monoclinic Ti6CN5 [P2/m], +1.5% uniaxial strain along [010] by r²SCAN => cell volume per atom 9.7 Å³ per atom
tetragonal TlGaBi2 [P4/mmm] by PBE => cell volume per atom 29.7 Å³ per atom
InGa2Al3N6 [P3m1], -0.8% biaxial strain in the (10-10) plane by r²SCAN => cell volume per atom 11.4 Å³ per atom
InGa6AlN8 [P-42m], -2.4% biaxial strain in the (001) plane by PBE => cell volume per atom 11.8 Å³ per atom
monoclinic Ba3Cd2As4 [C2/m] by PBE => cell volume per atom 30.6 Å³ per atom; vs observed: volume 29.56 Å³/atom (296 K, diffraction)
cubic NaBaNbBiO6 [F-43m] by CHGNet 0.3.0 (machine-learned potential) => cell volume per atom 15.3 Å³ per atom
hexagonal SrAgAs [P63/mmc], -1.2% uniaxial strain along [1-100] by MACE-MPA-0 (machine-learned potential) => cell volume per atom 25.4 Å³ per atom; vs observed: unstrained SrAgAs (P63/mmc): volume 24.55 Å³/atom (diffraction)
trigonal ordered Si0.5Sn0.5 [P-3m1] by PET-OMat-S (machine-learned potential) => cell volume per atom 27.6 Å³ per atom